DFT results

RbKCa2F6 (Fm-3m); SevenNet-l3i5 (machine-learned potential); lowest optical phonon at the zone centre (negative if imaginary): -76.10 cm⁻¹
Ba2AuInCl8 (P4mm, tetragonal), under 0.5 GPa pressure; PBE+D3(BJ); volume: 28 Å³ per atom
calcite-type cobalt(II) carbonate; DFT-PBE (remark: not the ground state); largest spin moment on one atom: 2.606 μB
Ni2BiSb (P-6m2, hexagonal), keeping the Pd2BiSb lattice; DFT-PBEsol; density of states within about 0.2 eV of the Fermi level: 0.744 states/eV per atom; mean Fermi velocity: 5.116 10⁵ m/s
boron nitride (BN) (Fmm2, orthorhombic), -1.2% isotropic strain within the (010) plane; optB88-vdW (remark: without LO-TO splitting); top optical phonon: 1443 cm⁻¹ [observed: unstrained BN (hexagonal, AA' stacking, P63/mmc): highest zone-centre phonon 1366 cm⁻¹ (Raman spectroscopy)]
L12 Pd3Fe (Pm-3m, cubic); DFT-PBEsol; elastic Debye temperature: 366.8 K
LiTa2O5 (Cmcm, orthorhombic); DFT (LDA); volume: 13 Å³ per atom
TaNbAsP (Imm2, orthorhombic), +1.6% strain applied along the [010] axis; PET-OMat-S (machine-learned potential); volume: 17 Å³ per atom
Sr2HfSnO6 (I4/m, tetragonal), +1.5% isotropic strain within the (001) plane; DFT-PBEsol; lattice constant a: 5.784 Å; lattice constant c: 8.151 Å; density: 6.924 g/cm³; mean distance to the nearest neighbour: 2.171 Å; shortest distance from Hf to its first shell of neighbours: 2.038 Å; longest distance from Hf to its first shell of neighbours: 2.078 Å
Fe2Pt3Co3 (P4mm, tetragonal); PET-OMat-S (machine-learned potential); bulk modulus: 149 GPa
SnSi2 (P-3m1, trigonal); revPBE; density of states within about 0.2 eV of the Fermi level: 0.282 states/eV per atom
NaCuO4 (Amm2, orthorhombic); DFT-PBEsol; density of states within about 0.2 eV of the Fermi level: 0.607 states/eV per atom